DFT results

chromium(III) chloride in Pm-3m by LAK (remark: not the ground state) => volume 26.6 Å3/atom [experiment: CrCl3 (P3212): volume = 22.60 Å³/atom (diffraction)]